According to r²SCAN+rVV10, a substitutional Sn impurity at the vanadium site (Sn_V) in zircon-type lanthanum vanadate (substituted fraction x = 1/6) (remark: doubtful: it includes the strain energy of another functional's geometry) has an energy of substitution of 6.81 eV.
At the PBEsol level, HAlSe2 (space group Pnma) shows an a of 14.07 Å, a unit-cell edge length b of 3.627 Å and a lattice parameter c of 5.968 Å.
At the PBEsol level, a substitutional As impurity at the Te site (As_Te) (next to 3 Sb) in a sheet of BiSbSTe2 (x_As = 7.14%) (remark: doubtful: the k-mesh, or the interpolation on it, may be too coarse) shows an electron work function of 5.16 eV.
At the PBEsol level, a (11-20)-oriented SrInAl2Sb surface (space group P3m1) (9.0 Å thin film) shows a mean distance to the closest neighbouring atom of 2.872 Å, a film thickness measured between the outermost atomic centers of 7.132 Å and a minimum interatomic distance of 2.743 Å.
At the PBEsol level, a (001)-oriented IrCoSi2 surface (space group P2_1) (9.2 Å thin film) shows a specific surface energy of 1.82 J m-2.
At the rev-vdW-DF2 level, the neutral Te vacancy (V_Te) (next to 3 W) in NbWTe4 (space group P-6m2) (24-atom simulation cell, with respect to the elemental phases) shows an E_form of 3.18 eV.
According to PBE, Nb3CN2 (space group P-6m2) has a density of states N(E) averaged over approximately EF ± 0.4 eV of 0.399 states/eV per atom.
At the PBEsol level, a substitutional Cl impurity at the S site (Cl_S) (4-fold site) in KFe2S3 (space group Cmcm) (substituted fraction x = 1/12) (remark: doubtful) shows a density of states N(E) averaged over approximately EF ± 0.4 eV of 0.469 states/eV per atom, a degree of spin polarisation around EF of 16.63 %, a total magnetic moment per cell of 5.016 μB and a largest atomic spin magnetic moment of 2.172 μB.
At the PBE level, B substituting for Si in GeSiN2O (space group Cm) (1 in 6) shows an a of 5.610 Å, a unit-cell edge length b of 9.064 Å, a lattice parameter c of 5.000 Å, a mean distance between the dopant and its 4 nearest neighbours of 1.564 Å and a change in cell volume per atom of -2.916 %.
At the PBEsol level, HfZr2N3 (space group P-3m1) shows a density of states N(E) averaged over approximately EF ± 0.4 eV of 0.303 states/eV per atom.
According to PBE+D3, a 2D form of CdCl2-type cadmium bromide (space group R-3m) (3-layer) has a VBM depth below vacuum of 7.22 eV.
At the PBEsol level, the (100) surface of BaNi2PAs (space group I4mm) (4.0 Å film) shows an electron work function of 4.50 eV.
According to LDA, a substitutional Pt impurity at the Cu site (Pt_Cu) in LiBeIrCu (space group F-43m) (substituted fraction x = 1/8) has a density of states N(E) averaged over approximately EF ± 0.4 eV of 0.290 states/eV per atom.
According to PET-OMAD-S (machine-learned potential), the neutral In vacancy (V_In) in thallium indium disulfide-II (28-atom simulation cell, with respect to the elemental phases) has an E_form of 4.16 eV.
According to HSE06@PBE, Mg2CdZn2O5 (space group Cm) has a theoretical largest Eg near the Fermi energy of 2.172 eV and a theoretical HOMO-LUMO gap of 2.172 eV.
At the PBEsol level, the (11-20) surface of PbCdTe2 (space group R-3m) (8.7 Å film) shows a theoretical energy gap of 0.47 eV.
According to PBE+D3(BJ), 10H-lead iodide (space group P3m1) has a cell volume per atom of 41.9 Å³/atom. When PbI2 (R-3m) is measured, the volume is 41.84 Å³/atom (diffraction).
At the LDA level, the (010) surface of TaNb2CN2 (space group Immm) (6.6 Å film) shows a density of states N(E) averaged over approximately EF ± 0.2 eV of 0.609 states/eV per atom.
At the WC level, a substitutional In impurity at the Si site (In_Si) in LaMnSi (space group P4/nmm) (x_In = 12.5%) shows a density of states N(E) averaged over approximately EF ± 0.4 eV of 0.928 states/eV per atom, a degree of spin polarisation around EF of -42.34 %, a total magnetic moment per cell of 14.8 μB and a largest atomic spin magnetic moment of 2.196 μB.
According to TPSS, the neutral Mg vacancy (V_Mg) in rutile magnesium fluoride (space group P4_2/mnm) (+1.5% biaxial strain in the (001) plane, 24-atom supercell) has a total magnetic moment per cell of 2 μB and a largest atomic spin magnetic moment of 0.383 μB.
At the TPSS level, the neutral Ti vacancy (V_Ti) in AlB2-type titanium diboride (24-atom simulation cell, Ti-rich chemical potentials) (remark: doubtful: it includes the strain energy of another functional's geometry) shows an E_form of 5.82 eV.
According to PBE, a substitutional Cd impurity at the Mg site (Cd_Mg) (12-fold site) in Mg17La2 (space group P6_3/mmc) (substituted fraction x = 1/34) has a density of states N(E) averaged over approximately EF ± 0.4 eV of 0.461 states/eV per atom.
According to r²SCAN, the neutral Na vacancy (V_Na) in NaSb2 (space group Fd-3m) (supercell size: 48 atoms) (remark: doubtful) has a density of states N(E) averaged over approximately EF ± 0.4 eV of 0.224 states/eV per atom.
At the EAM (force field) level, a (100)-oriented TaMo2 surface (space group Fmmm) (7.9 Å thin film) shows a specific surface energy of 2.47 J m-2.
At the PBE level, a neutral Cl vacancy (site 4 of 6) in Ru2Cl3Br3 (space group Pm) (32-atom cell) (remark: doubtful) shows a density of states N(E) averaged over approximately EF ± 0.4 eV of 0.637 states/eV per atom.
According to PBE, a substitutional W impurity at the Ti site (W_Ti) in TiHfCN (space group P4/mmm) (substituted fraction x = 1/8) has a density of states N(E) averaged over approximately EF ± 0.4 eV of 0.312 states/eV per atom.
At the r²SCAN level, the neutral Cu vacancy (V_Cu) in IrCuAl4 (space group I422) (supercell size: 24 atoms) shows a density of states N(E) averaged over approximately EF ± 0.4 eV of 0.383 states/eV per atom.
According to PBE, a (110)-oriented LiPd2Cu surface (space group Fm-3m) (8.5 Å thin film) (remark: doubtful) has a density of states N(E) averaged over approximately EF ± 0.2 eV of 0.537 states/eV per atom.
According to LDA, a 2D form of Bi2SSeTe (remark: doubtful) has an EA of 5.20 eV.
At the r²SCAN+D3(BJ) level, a substitutional Cl impurity at the S site (Cl_S) (next to 1 Mo and 2 Ta) in TaMo2ReS8 (space group Pmm2) (substituted fraction x = 1/16) shows a density of states N(E) averaged over approximately EF ± 0.4 eV of 0.312 states/eV per atom.
According to PBE, SnGeSi4O12 (space group C2) has a direction-averaged hole mass mh (harmonic mean) of 2.992 m₀ and a mixing energy relative to GeSi2O6 and SnSi2O6 in the C2 structure of 3.957 meV per atom.
At the r²SCAN level, a (010)-oriented Na3PN2O6 surface (space group Imm2) (5.2 Å thin film) shows a VBM depth below vacuum of 5.38 eV.